Computed values

When MgCd3SSeTe2 [Pmm2] is calculated with HSE03, the calculated band gap is 1.50 eV. We ran DFT (r2SCAN) on Al$_2$Ru$_4$NbTi [R$\bar{3}$m] (remark: doubtful: it includes the strain energy of another functional's geometry) and found that its formation energy per atom is -0.80 eV atom⁻¹. We ran HSE06@PBE on a 2D sheet of orthorhombic GeS (4-layer-thick film) and found that its calculated band gap is 1.93 eV. In the lab, GeS (Pnma) shows a band gap of 1.6 eV (nanostructure, 60 layers, absorption edge). When neutral Cd on the Te site (next to 3 Mg and 1 Zn) in ZnCdMgTe$_3$ [P3m1] (vs. pure elements, 24 atoms/cell) is calculated with PET-OMAD-S (machine-learned potential), the formation enthalpy is 3.46 eV. We ran HSEsol on InTe (101) [I4/mcm] (t$_{film}$ = 10.8 Å) (remark: doubtful: the gap is so narrow that the bands may be crossed or inverted) and found that its calculated lowest direct band-gap energy E$_{dir}$ is 0.752 eV. Experiment gives bulk InTe (I4/mcm) a band gap of 0.22 eV (polycrystal, optical absorption). When A-type Sc$_2$O$_3$ (0001) (t$_{film}$ = 11.1 Å) is calculated with MACE-MPA-0 (machine-learned potential), the surface energy σ is 0.52 J/m^2. When Sr$_4$H$_4$Br$_3$Cl [I4mm] is calculated with DFT-PBE, the bulk modulus B$_0$ is 31 GPa. When a 2D sheet of alpha-TiBr$_3$ (2-layer-thick film) is calculated with DFT (r2SCAN), the DOS near E$_F$ (about ±0.2 eV) is 0.738 states/eV per atom, the spin polarisation near the Fermi level is 100 % and the max. atomic spin moment m$_s$ is 0.922 Bohr magnetons. When W on the Re site in ReNCl$_4$ [I4] (sublattice concentration 1/4) is calculated with PET-OMat-S (machine-learned potential) (remark: doubtful: it includes the strain energy of another functional's geometry), the substitution energy E$_{sub}$ is -0.40 eV. We ran DFT-PBE on AlSc$_2$N$_3$ (001) [Immm] (t$_{film}$ = 18.3 Å) and found that its IP is 3.34 eV. We ran DFT-PBE on the (11-20) surface of Ga2CS [R3m] (7.0 Å film) and found that its electron affinity (EA) is 4.20 eV. When CuAl$_2$ [Pmmm] is calculated with PBE+D3(BJ), the calculated band gap is 0.00 eV. Measurements on CuAl2 (CuAl2 type, I4/mcm) find a band gap of 0 eV (a metal, no gap). We ran PET-OMAD-S (machine-learned potential) on a sheet of Sc2SeTe2 [R-3m] (1 layer) (remark: doubtful: it includes the strain energy of another functional's geometry) and found that its formation energy per atom is -1.34 eV atom⁻¹. We ran PBEsol+D3(BJ) on the (10-10) surface of hexagonal InGaO3 [P63/mmc] (5.8 Å film) and found that its calculated band gap is 1.32 eV. In the lab, bulk InGaO3 (β-Ga2O3 type, C2/m) shows a band gap of 3.3 eV (approximate). When VC [Immm] is calculated with DFT-PBEsol, the mean atomic volume is 8.7 Å^3/atom. Experimentally, VC (Fm-3m) has a volume of 9.14 Å³/atom (diffraction). We ran non-SCC DFTB (tight binding) on rock-salt SiC (001) (t$_{film}$ = 12.2 Å) and found that its surface energy σ is 0.95 J/m^2. In the lab, SiC (phase not stated) shows a mean surface energy of 2.8 J/m² (ceramic).